When a two-dimensional crystal of MoSeTe (strained +2.4% along both in-plane axes) is calculated with AM05 (remark: doubtful), the electron affinity χ is 4.51 eV.
We ran DFT (PBEsol) on B20 NiSi (P2_13) and found that its density of states within about 0.2 eV of the Fermi energy is 0.347 states/eV per atom.
When cubic perovskite CsPbF3 (-0.5% strain applied along the [001] axis) is calculated with DFT (PBEsol), the strain energy Es is 0.187 meV atom⁻¹ and the σ (uniaxial, tension positive) is -0.449 GPa.
When TaSiGe2 (P3m1) is calculated with PET-OMAD-S (machine-learned potential), the volume per atom is 22.1 Å³/atom.
When ordered Cd0.25Zn0.75F2 (C2/m) is calculated with DFT (PBEsol) (remark: doubtful), the harmonic average of the effective mass of holes over crystal directions is 2.195 m₀.
When Ru2PdNiSi4 (Pm) is calculated with SevenNet-0 (machine-learned potential), the bulk modulus B0 is 180 GPa.
We ran DFT-LDA on SrAgAs (P6_3/mmc) (+1.2% strain applied along the [1-100] axis) and found that its lowest zone-centre optic mode frequency (negative when imaginary) is 44.82 1/cm.
Measurements on Al0.75Ga0.25N (alloy, wurtzite, P63mc) find a band gap of 5.25 eV (film, 300 K, deep-UV photoluminescence). When ordered Al0.75Ga0.25N (Pm-3m) (external pressure of 3 GPa) is calculated with DFT (PBEsol), the calculated minimum vertical band gap is 2.058 eV.
When MoZrCN (P4/mmm) is calculated with AM05, the density of states within about 0.2 eV of the Fermi energy is 0.459 states/eV per atom and the average band velocity magnitude at EF is 6.037 10⁵ m/s.
We ran rev-vdW-DF2 on WMo3Te8 (P-6m2) and found that its lattice constant a is 3.534 Å, its c is 28.15 Å, its density ρ is 8.138 g cm⁻³ and its ⟨dNN⟩ is 2.733 Å.
When B20 CoGe is calculated with PET-MAD-S 1.6 (machine-learned potential), the volume per atom is 11.9 Å³/atom.
When BeGeP2 (P3m1) is calculated with DFT (PBEsol), the calculated E_gap is 0.00 eV.